formula; space group; system; measured; method; remark; result
orthorhombic Ba3Mg6Pt3Ag2Au; No. 42; +1.5% (010) biaxial strain; -; HSE12s; -; theoretical bandgap 0.00 eV
monoclinic In2TeS4; No. 12; -; -; r²SCAN+D3(BJ); -; "lattice parameter along the a axis 12.16 Å; unit-cell edge length b 3.900 Å; unit-cell parameter c 9.194 Å; calculated density 4.442 g cm⁻³; average nearest-neighbor distance ⟨d_NN⟩ 2.481 Å; interaxial angle β in the conventional cell 123.7 degrees"
tetragonal FeGaO4; No. 109; -1.6% (001) biaxial strain; -; HSE12s; -; theoretical bandgap 0.23 eV
cubic WNi4Al; No. 216; with the lattice vectors of WMn4Al; -; PBEsol; -; "average nearest-neighbor distance ⟨d_NN⟩ 2.454 Å; average distance from the Ni site to its 6 nearest neighbors 2.324 Å"
orthorhombic Hf3NbO8; No. 65; -; -; PBEsol; -; average volume per atom 10.4 Å^3/atom
tetragonal ordered Mg0.4Hg0.4Zn0.2Te; No. 119; -1% (001) biaxial strain; -; r²SCAN; -; effective mass of electrons 0.10 m0
monoclinic CaMg3Ge8O20; No. 6; -; -; r²SCAN; -; heat of formation -2.18 eV per atom
CdPt5Pd2; I4/mmm; +5.4% shear strain between [001] and [100]; -; TASK; -; theoretical bandgap 0.00 eV
hexagonal PbZnSSe; No. 186; -; -; HSE06; -; theoretical lowest direct band-gap energy E_dir 2.335 eV
trigonal ZnZrF6; No. 163; -; -; HSE06; -; theoretical bandgap 8.33 eV
rhombohedral Al3B4N6As; No. 160; +0.8% (0001) biaxial strain; -; r²SCAN; -; "lattice parameter along the a axis 2.952 Å; unit-cell parameter c 50.62 Å; calculated density 3.692 g cm⁻³; average nearest-neighbor distance ⟨d_NN⟩ 1.662 Å; shortest As–neighbor distance in the first coordination shell 1.944 Å; lattice strain Δd/d_0 of the (0001) planes -0.227 %"
tetragonal Mn2FeCoC4; No. 82; -; -; r²SCAN; -; "density of states N(E) averaged over approximately E_F ± 0.2 eV 0.670 states/eV per atom; electron spin polarization in an energy window around E_F 1.81 %; maximum spin magnetic moment on a single atom 1.766 μ_B"
cubic Mo2CrMn; No. 225; -; -; SCAN+rVV10; -; "density of states N(E) averaged over approximately E_F ± 0.2 eV 0.883 states/eV per atom; ⟨v_F⟩ 3.523 10⁵ m/s"
trigonal Ta2WN3; No. 143; -3% (0001) biaxial strain; -; r²SCAN+rVV10; -; density of states N(E) averaged over approximately E_F ± 0.4 eV 0.382 states/eV per atom
Zr8Ru3Zn; P4/mmm; -; -; MACE-MPA-0 (machine-learned potential); -; bulk modulus B 142 GPa
trigonal V3O4Se2; No. 156; -; -; r²SCAN+D3(BJ); -; "density of states N(E) averaged over approximately E_F ± 0.2 eV 0.449 states/eV per atom; electron spin polarization in an energy window around E_F -26.40 %; maximum spin magnetic moment on a single atom 0.887 μ_B"
orthorhombic Au2B; No. 58; external pressure of 4 GPa; -; r²SCAN; -; "lattice parameter along the a axis 4.996 Å; unit-cell edge length b 4.998 Å; unit-cell parameter c 3.635 Å; calculated density 14.81 g cm⁻³; average nearest-neighbor distance ⟨d_NN⟩ 2.146 Å; average distance from the Au site to its 3 nearest neighbors 2.240 Å"
trigonal Nb3TiC2Ge2; No. 156; -; -; r²SCAN; -; average volume per atom 14.1 Å^3/atom
2H-NbSe2; -; -1% axial strain in the [11-20] direction; unstrained NbSe2 (P63/mmc): band gap 0 eV (a metal, no gap); HISS; -; theoretical bandgap 0.00 eV
trigonal Ti3SbO2; No. 164; external pressure of 6 GPa; -; r²SCAN; -; density of states N(E) averaged over approximately E_F ± 0.2 eV 0.762 states/eV per atom
orthorhombic GaAlS3; No. 36; -0.75% (010) biaxial strain; -; PET-OMAD-S+D3(BJ) (machine-learned potential); -; "energy relative to the unstrained structure 1.217 meV atom⁻¹; mean biaxial stress (tension positive) -1.432 GPa"
tetragonal ordered Cs0.5Na0.5ZnP; No. 99; -; -; HSE06; -; theoretical bandgap 1.18 eV
YbPd5Al2; I4/mmm; -; -; SevenNet-0 (machine-learned potential); -; "shear modulus (VRH average) 30.40 GPa; polycrystalline Young's modulus (Hill) 84.44 GPa; elastic stiffness constant C11 156.4 GPa; elastic stiffness constant C12 100.0 GPa; elastic stiffness constant C13 117.7 GPa; elastic stiffness constant C33 157.6 GPa"
BAl4NAs4; Imm2; -; -; mBEEF; doubtful: it includes the strain energy of another functional's geometry; heat of formation -0.29 eV per atom